* Heusler TiRu2Ga (Fm-3m): r²SCAN (remark: without LO-TO splitting) maximum zone-center phonon frequency (no LO-TO splitting) 226 cm-1
* TiIrCu (Cmcm), at 5 GPa: PET-OMAD-S (machine-learned potential) (remark: without LO-TO splitting) maximum zone-center phonon frequency (no LO-TO splitting) 290 cm-1
* ordered Hg₀.₈Mg₀.₂Se₀.₈Te₀.₂ (Imm2, orthorhombic): r²SCAN (remark: without LO-TO splitting) maximum zone-center phonon frequency (no LO-TO splitting) 278 cm-1
* ordered CuIn₀.₅Al₀.₅Se₀.₅S₁.₅ (P1, triclinic): GAM (remark: without LO-TO splitting) maximum zone-center phonon frequency (no LO-TO splitting) 387 cm-1
* SnPd₂Au₂Sb (I4mm, tetragonal): PBEsol (remark: without LO-TO splitting) maximum zone-center phonon frequency (no LO-TO splitting) 170 cm-1
* plattnerite (PbO₂), (110) biaxial strain, ε = +1%: r²SCAN (remark: without LO-TO splitting) maximum zone-center phonon frequency (no LO-TO splitting) 623 cm-1; vs experiment: unstrained PbO2 (P42/mnm): highest zone-centre phonon = 653 cm⁻¹ (Raman)
* V₂S₅ (P2₁/m, monoclinic): r2SCAN+D3(BJ) (remark: without LO-TO splitting) maximum zone-center phonon frequency (no LO-TO splitting) 562 cm-1
* stannite ZnCu₂GeS₄, -1.5% biaxial strain in (001), no Poisson relaxation: r²SCAN (remark: without LO-TO splitting) maximum zone-center phonon frequency (no LO-TO splitting) 390 cm-1
* Cs3LaLu2S6 (Cm): r²SCAN (remark: without LO-TO splitting) maximum zone-center phonon frequency (no LO-TO splitting) 270 cm-1
* NbTiSe₄ (P2/m, monoclinic), (001) biaxial strain, ε = +2%: HSE06+D3(BJ) (remark: without LO-TO splitting) maximum zone-center phonon frequency (no LO-TO splitting) 331 cm-1
* AlGa₂NSb₂ (Imm2, orthorhombic): r²SCAN (remark: without LO-TO splitting) maximum zone-center phonon frequency (no LO-TO splitting) 541 cm-1
* InYKCsCl₆ (R3, rhombohedral): PET-MAD-S 1.6 (machine-learned potential) (remark: without LO-TO splitting) maximum zone-center phonon frequency (no LO-TO splitting) 267 cm-1
* In3Al3P2Sb4 (P3m1), at 3 GPa: r²SCAN (remark: without LO-TO splitting) maximum zone-center phonon frequency (no LO-TO splitting) 439 cm-1
* ZnCa₂O₃ (Pnma, orthorhombic): rigid-ion Morse (force field) (remark: without LO-TO splitting) maximum zone-center phonon frequency (no LO-TO splitting) 662 cm-1
* CaPN (P21/m), on the lattice of CaAsN: HSE06 (remark: without LO-TO splitting) maximum zone-center phonon frequency (no LO-TO splitting) 918 cm-1
* PdBaO₃ (P6₃22, hexagonal): SevenNet-0 (machine-learned potential) (remark: without LO-TO splitting) maximum zone-center phonon frequency (no LO-TO splitting) 582 cm-1
* TiSi₂C₃ (Pmm2, orthorhombic): r²SCAN (remark: without LO-TO splitting) maximum zone-center phonon frequency (no LO-TO splitting) 840 cm-1
* GaCuSTe (P3̄m1, trigonal): rVV10 (remark: without LO-TO splitting) maximum zone-center phonon frequency (no LO-TO splitting) 298 cm-1
* In₅NAs₄ (Imm2, orthorhombic): PBEsol (remark: without LO-TO splitting) maximum zone-center phonon frequency (no LO-TO splitting) 487 cm-1
* HgTe (F4̄3m, cubic): PBEsol (remark: without LO-TO splitting) maximum zone-center phonon frequency (no LO-TO splitting) 110 cm-1; vs experiment: HgTe (zinc blende, F-43m): highest zone-centre phonon = 116 cm⁻¹ (film, 1.5 K, resonant Raman scattering)
* Ag₂SiS₃ (Cc, monoclinic): r²SCAN (remark: without LO-TO splitting) maximum zone-center phonon frequency (no LO-TO splitting) 576 cm-1
* cubic CdSe (F4̄3m, cubic): PBE0 (remark: without LO-TO splitting) maximum zone-center phonon frequency (no LO-TO splitting) 163 cm-1; vs experiment: zone-centre TO phonon = 169 cm⁻¹ (zincblende, 300 K)
* 2H-WSe₂ (P6₃/mmc, hexagonal), under +4.5% shear between [11̄00] and [112̄0]: LDA (remark: without LO-TO splitting) maximum zone-center phonon frequency (no LO-TO splitting) 309 cm-1; vs experiment: unstrained WSe2 (P63/mmc): highest zone-centre phonon = 310 cm⁻¹ (resonant Raman scattering)
* Cu₂PdFe (P4mm, tetragonal): r²SCAN (remark: without LO-TO splitting) maximum zone-center phonon frequency (no LO-TO splitting) 255 cm-1